Calculations on Sn₆SiO₈ in P6₃mc with HSE06@PBE yield a calculated band gap of 2.4 eV.
Calculations on cubic PbTiO3 in Pm-3m (started as Pmmm) with HSEsol yield a calculated band gap of 2.7 eV.
With vdW-DF-C09, we obtain for NaBaZrBiO₆ in F4̄3m (+1% (001) biaxial strain, out-of-plane dimension fixed) a calculated band gap of 1.1 eV.
Calculations on a 2D sheet of CoCl₂ (uniaxial ε = +4% along the shortest lattice translation) with LDA (VWN)+U yield a calculated band gap of 2.7 eV.
With GGA-PBE, we obtain for Cd₄SeTe₃ in Cm (under biaxial strain of -2.4% in the (100) plane) a calculated band gap of 0.4 eV.
Calculations on ZrTiSiGe in Pmmm (+1% [001] uniaxial strain) with r2SCAN meta-GGA yield a calculated band gap of 0.0 eV.
In experiments on Al0.75Ga0.25N (alloy, wurtzite, P63mc), the band gap is 5.25 eV (film, 300 K, deep-UV photoluminescence). Calculations on GaAl3N4 in Pm with r2SCAN meta-GGA yield a calculated band gap of 4.2 eV.
Calculations on BiScO₃ in P4mm with HSE06 hybrid DFT yield a calculated band gap of 2.3 eV.